Calculated properties

When AgAl (No. 129) is calculated with DFT-PBEsol, the atomic volume is 16.3 Å3/atom. Experiment gives AgAl (R-3m) a volume of 17.18 Å³/atom (diffraction).
We ran DFT-HSE06 on InYO₂ (No. 166) and found that its heat of formation is -1.65 eV/atom.
We ran DFT-r2SCAN on NaLi₃H₄ (No. 221) and found that its alloy formation enthalpy from the Fm3̄m parent compounds LiH and NaH is 51.90 meV atom⁻¹.
When Rb2LaYO4 (P2/m) is calculated with DFT-HSE06, the atomic volume is 18.4 Å3/atom.
When Al₂PSb (No. 160) (+1.5% uniaxial strain parallel to [0001]) is calculated with MACE-MPA-0 (machine-learned potential), the softest optical mode frequency at q = 0 (negative if unstable) is 48.41 cm^-1.
We ran DFT-HSE06 on ScSbSe (No. 129) and found that its compression modulus is 61 GPa.
When NiAuSn (No. 139) (-0.75% uniaxial strain parallel to [100]) is calculated with HISS+SOC, the theoretical band gap E_g is 0.00 eV.
We ran PET-OMAD-S (machine-learned potential) on TaRh₂ (No. 65) (-0.8% (001) biaxial strain) (remark: without LO-TO splitting) and found that its top zone-centre optical mode is 228 cm^-1.
We ran MS1 on Ca₆SnO₈ (No. 225) and found that its atomic volume is 14.8 Å3/atom.
When LaY₂Sn (No. 123) is calculated with rev-vdW-DF2, the atomic volume is 30.9 Å3/atom.
We ran PET-OMAD-S (machine-learned potential) on Ba2Cu2SSe2 (C2/m) and found that its compression modulus is 49 GPa.
When LiGaSnS4 (I-4) is calculated with RS-DDH, the theoretical band gap E_g is 3.75 eV.